First-principles data

[GFN1-xTB (tight binding)] β-silicon nitride, [0001] axis strained uniaxially by -0.8%: volume = 11.3 Å³/atom [experimental value: unstrained Si3N4 (P63/m): volume = 10.39 Å³/atom (150 K, diffraction)]
[HSE] Fe3Ti5 (space group Cmmm, No. 65): computed band gap = 0.00 eV
[r²SCAN] Rh4La3Ge4 (space group Immm, No. 71), ε_biax = -1.5% in the (001) plane: lattice constant a = 4.130 Å, lattice constant b = 4.181 Å, lattice constant c = 25.73 Å, density = 8.363 g/cm³, mean distance to the nearest neighbour = 2.655 Å, shortest distance from Ge to its first shell of neighbours = 2.448 Å [experimental value: Rh4La3Ge4 (Immm): a = 4.175, b = 4.241, c = 25.234 Å (X-ray diffraction, on the paper's own axes); unstrained Rh4La3Ge4 (U3Ni4Si4 type, Immm): density = 8.32 g/cm³]
[GGA-PBEsol] AlNaGeSe4 (space group I-4, No. 82), in the unit cell of AgAlGeSe4: bulk modulus = 37 GPa
[GGA-PBEsol] Zr4Ir7Ge6 (space group Im-3m): formation energy = -0.82 eV/atom
[GGA-PBEsol] Sn3In3Pd4 (space group P2/m, No. 10): volume = 20.2 Å³/atom
[optB88-vdW] Lu2Zn3Si (space group Fmmm), on the lattice of Sc2Zn3Si: density of states within about 0.4 eV of the Fermi level = 0.472 states/eV per atom
[HSE] MgRbCsI4 (space group Cmmm, No. 65): volume = 45.8 Å³/atom